Computed values

| Formula | Space group | Theory | Remark | Magnetic moment per atom [μB/atom] | measured |
|---|---|---|---|---|---|
| ScSeBr | P3m1 | r2SCAN+rVV10 | - | 0.00 | - |
| rhombohedral CeSc<sub>3</sub>Al<sub>4</sub> | R-3m, no. 166 | DFT-r2SCAN | - | 0.00 | - |
| Pd4Sn7Bi | R3m | DFT-r2SCAN | - | 0.00 | - |
| tetragonal TiCuGe | I4/mmm, no. 139 | r2SCAN+rVV10 | - | 0.00 | - |
| L12 UIn<sub>3</sub> | - | DFT-r2SCAN | - | 0.00 | - |
| monoclinic La<sub>2</sub>CuZrO<sub>6</sub> | P2<sub>1</sub>/c, no. 14 | r2SCAN+rVV10 | - | 0.00 | - |
| CuAlP2Se6 | P-31c | r2SCAN+rVV10 | - | 0.00 | - |
| LiCa2MnH6 | Fm-3m | DFT-PBE | - | 0.00 | - |
| tetragonal Zn<sub>2</sub>TeCl<sub>2</sub> | I-4m2, no. 119 | r2SCAN+D4 | - | 0.00 | - |
| tetragonal CsOsTeO<sub>6</sub> | P4<sub>1</sub>22, no. 91 | r2SCAN+rVV10 | - | 0.00 | - |
| hexagonal Ho<sub>3</sub>Mg<sub>3</sub>CuAu<sub>2</sub> | P-62m, no. 189 | DFT-r2SCAN | 4f moments left out | 0.00 | - |
| monoclinic Li<sub>2</sub>BeH<sub>4</sub> (lithium tetrahydroberyllate) | P2<sub>1</sub>/c, no. 14 | DFT-r2SCAN | - | 0.00 | - |
| monoclinic Rb<sub>4</sub>LiCl<sub>5</sub> | P2/m, no. 10 | r2SCAN+rVV10 | - | 0.00 | - |
| Mn2OsVO6 | P1 | r2SCAN+U | - | 0.90 | - |
| Rb3Mn2F7 | I4/mmm | r2SCAN+U | - | 0.00 | - |
| RhSbO4 | P-421m | DFT-r2SCAN | - | 0.00 | - |
| tetragonal Na<sub>3</sub>W<sub>4</sub>O<sub>13</sub> | I4/mmm, no. 139 | DFT-r2SCAN | - | 0.00 | - |
| tetragonal Zr<sub>3</sub>Co<sub>4</sub>Sn | I4<sub>1</sub>/amd, no. 141 | DFT-r2SCAN | - | 0.50 | - |
| hauerite (MnS2) | Pa-3 | r2SCAN+rVV10 | - | 0.00 | - |
| AgTaMo2S6 | Cm | DFT-HSE06 | - | 0.00 | - |
| trigonal CdSi<sub>4</sub>P<sub>4</sub>Cl<sub>2</sub> | P-3m1, no. 164 | DFT-r2SCAN | - | 0.00 | - |
| monoclinic Rb<sub>7</sub>CuF<sub>9</sub> | C2/m, no. 12 | DFT-r2SCAN | - | 0.00 | - |
| åkermanite-type Ba<sub>2</sub>CoGe<sub>2</sub>O<sub>7</sub> | - | DFT-r2SCAN | the magnetic order is undecided | 0.00 | saturation moment per atom = 0.275 μB (in a saturating field, in the basal plane, 4 K, magnetization) |
| wurtzite-derived Zn<sub>3</sub>MoN<sub>4</sub> | - | DFT-HSE06 | - | 0.00 | - |
| monoclinic Ca<sub>3</sub>Co<sub>5</sub>O<sub>10</sub> | Cm, no. 8 | r2SCAN+U | the magnetic order is undecided | 0.06 | - |
| tetragonal Tl<sub>2</sub>CdSnTe<sub>4</sub> | I-42m, no. 121 | DFT-r2SCAN | - | 0.00 | - |
| monoclinic SiPN<sub>3</sub> | Cc, no. 9 | r2SCAN+rVV10 | - | 0.00 | - |
| trigonal LuAgSe<sub>2</sub> | P3m1, no. 156 | DFT-r2SCAN | - | 0.00 | - |
| Cs2EuMg2Te4 | Ibam | DFT-PBE | - | 0.78 | - |
| tetragonal La<sub>4</sub>Cu<sub>2</sub>O<sub>4</sub>S<sub>3</sub> | I4/mmm, no. 139 | r2SCAN+rVV10 | - | 0.00 | - |
| trigonal Tl<sub>4</sub>V<sub>2</sub>O<sub>7</sub> (thallium pyrovanadate) | P-3m1, no. 164 | DFT-PBE | - | 0.00 | - |
| Ba2AgAuBi2 | P-6m2 | DFT-r2SCAN | - | 0.00 | - |